First-principles data

Compound & Symmetry & Functional & Result & lab value \\
\hline
trigonal Mg$_2$ZnAs$_2$ & P3m1, No. 156 & DD-r²SCANH with spin-orbit coupling & calculated E$_g$ 1.29 eV & - \\
LiZnPO4 & Pna21 & r²SCAN & largest eigenvalue of κ$_{lat}$ (r2SCAN, phonon BTE, T = 300 K) 8.27 W m⁻¹ K⁻¹ & - \\
triclinic LiV$_4$OF$_{11}$ & P1, No. 1 & r²SCAN+U & crystallographic density D$_x$ 3.59 g/cm3; energy relative to competing phases 38 meV atom⁻¹ & - \\
trigonal TiVPbC & P$\bar{3}$m1, No. 164 & GGA-PBEsol & formation energy -0.45 eV atom⁻¹ & - \\
orthorhombic YGe$_3$ & Cmcm, No. 63 & r²SCAN+rVV10 & volume 20.4 Å³/atom & - \\
Mg2B2O5 & P21/c & r²SCAN & calculated E$_g$ 6.11 eV & - \\
face-centered cubic cobalt & - & r²SCAN, with independent particles & extinction coefficient k of the film at 193 nm 1.54; n$_{film}$(193 nm) 1.32; absorber thickness for OD = 3 at λ = 193 nm 71 nm & - \\
orthorhombic Ti$_2$Sn$_3$Si & Pmma, No. 51 & r²SCAN & volume 19.6 Å³/atom & - \\
orthorhombic FeIr$_6$Ga$_5$ & Immm, No. 71 & r²SCAN & maximum atomic magnetic moment μ$_{max}$ 3.37 μB; μ_0M_s 0.32 T; spin polarization ratio at the Fermi energy (absolute value) 38 %; energy by which FM order is favored over the best competing order 20 meV per magnetic atom & - \\
monoclinic YSc$_3$S$_6$ & P2$_1$/m, No. 11 & r²SCAN+rVV10 & volume 20.1 Å³/atom & - \\
tetragonal Ag$_2$BeSnSe$_4$ & I$\bar{4}$, No. 82 & HSE & calculated minimum direct band gap 1.41 eV; calculated E$_{gap}$ with SO coupling 1.35 eV & - \\
tetragonal Gd$_2$ReO$_5$ & P4/n, No. 85 & r²SCAN & modulus of rigidity 67 GPa; Young modulus 175 GPa & - \\
monoclinic MgFe$_2$Mo$_2$O$_8$Cl$_2$ & C2/m, No. 12 & r²SCAN+U & net magnetic moment μ 0.00 Bohr magnetons per atom & - \\
MgCdGe2P4 & I-4 & phonons at Γ and the response to a field (r²SCAN) & DC dielectric constant specified in the AMSET settings 11.8; effective polar optical phonon energy 43 meV & - \\
RbCd4P3 & P4/mmm & r²SCAN+rVV10 & net magnetic moment μ 0.00 Bohr magnetons per atom & - \\
SnTaS2 & P63/mmc & r²SCAN & calculated E$_g$ 0.00 eV & band gap = 0 eV (a metal, no gap) \\